Computed values

ZrVTe4 in P-3m1, 1 + 1 superlattice
functional: LDA
remark: doubtful: it includes the strain energy of another functional's geometry
formation enthalpy: -0.5 eV per atom

Co2ZrSi2 in I4/mmm, no. 139
functional: BEEF-vdW
remark: doubtful: it includes the strain energy of another functional's geometry
formation enthalpy: -0.8 eV per atom

Ir3Ge2 in P-3m1, no. 164
functional: r²SCAN-L
remark: doubtful: it includes the strain energy of another functional's geometry
formation enthalpy: -0.1 eV per atom

BeHgGe2As4 in I-4, no. 82
functional: GGA-PBEsol
formation enthalpy: 0.0 eV per atom

BaPb2 in P-3m1, no. 164
functional: RPA@r²SCAN
formation enthalpy: -0.5 eV per atom

Ni2Sn2Al in P-3m1, no. 164
functional: PET-OMat-S (machine-learned potential)
formation enthalpy: -0.2 eV per atom

distrontium cuprate in Immm, no. 71
functional: HSE06
formation enthalpy: -2.1 eV per atom

Ca4LaLuGe2N2 in P4/mmm, no. 123, 1:1 superlattice
functional: HSE06
remark: doubtful: it includes the strain energy of another functional's geometry
formation enthalpy: -1.0 eV per atom

Sr2LiAgIn4Sn2 in Aem2, no. 39, 2:2 superlattice
functional: r²SCAN
formation enthalpy: -0.5 eV per atom

anti-ThCr2Si2-type Gd2BiO2
functional: GGA-PBEsol
formation enthalpy: -2.7 eV per atom

Os2MnCoSn8 in P4212, no. 90, 2:2 superlattice
functional: GGA-PBEsol
formation enthalpy: 0.0 eV per atom

NbMoC2 in P63/mmc, no. 194
functional: RPA@r²SCAN
formation enthalpy: -0.1 eV per atom

ScAu in Pmma
functional: GGA-PBEsol
formation enthalpy: -0.8 eV per atom
experiment: ScAu (Pm-3m): formation enthalpy = -152 kJ/mol

CaCoAuSiGe in P-4m2, no. 115, 4:4 superlattice
functional: GGA-PBEsol
formation enthalpy: -0.5 eV per atom

TaNbAl6 in P4/mmm, 1 + 1 superlattice
functional: r²SCAN
formation enthalpy: -0.4 eV per atom

MnIr2Co in P4/mmm
functional: SevenNet-0 (machine-learned potential)
formation enthalpy: -0.1 eV per atom

HfCuGa in P63/mmc
functional: r²SCAN
formation enthalpy: -0.4 eV per atom

IrGe in P63/mmc, no. 194
functional: r²SCAN
formation enthalpy: -0.3 eV per atom
experiment: IrGe (Pnma): formation enthalpy = -66.21 kJ/mol (direct synthesis calorimetry)

WFeCo4 in F-43m, no. 216
functional: GGA-PBEsol
formation enthalpy: 0.0 eV per atom

TiIrRhZn in F-43m, no. 216
functional: PET-OMat-S (machine-learned potential)
formation enthalpy: -0.7 eV per atom

A15 Mo3Sn in Pm-3n
functional: TPSS
remark: doubtful: it includes the strain energy of another functional's geometry
formation enthalpy: 0.0 eV per atom

NiSiGe in P4/nmm, 1 + 1 superlattice
functional: r²SCAN
formation enthalpy: -0.2 eV per atom

LiTlBr2Cl2 in Cm, no. 8, 1:1 superlattice
functional: PET-OMat-S+D3(BJ) (machine-learned potential)
formation enthalpy: -1.2 eV per atom

YbNiPtAs2 in P4/mmm, no. 123, 2:2 superlattice
functional: HSE06
remark: doubtful: it includes the strain energy of another functional's geometry
formation enthalpy: -0.7 eV per atom

Mg5Y in Cmmm, no. 65
functional: r²SCAN
formation enthalpy: -0.1 eV per atom

Rh6FeIr in P-6m2, no. 187, 1:1 superlattice
functional: TM
remark: doubtful: it includes the strain energy of another functional's geometry
formation enthalpy: 0.0 eV per atom

Zr2Fe3W in R-3m
functional: HSE06
formation enthalpy: 0.0 eV per atom

ReSTe in F-43m, no. 216
functional: GGA-PBEsol
formation enthalpy: -0.4 eV per atom

RaN2 in C2/c, no. 15
functional: r²SCAN
formation enthalpy: -0.5 eV per atom

CdTiAlGa in Pmmm, 1 + 1 superlattice
functional: MACE-MPA-0 (machine-learned potential)
formation enthalpy: -0.2 eV per atom

tetragonal YNbO4 in I41/a
functional: LDA
remark: doubtful: it includes the strain energy of another functional's geometry
formation enthalpy: -3.6 eV per atom

LaYCd6 in P4/nmm, no. 129, 2:2 superlattice
functional: PET-OMAD-S (machine-learned potential)
formation enthalpy: -0.3 eV per atom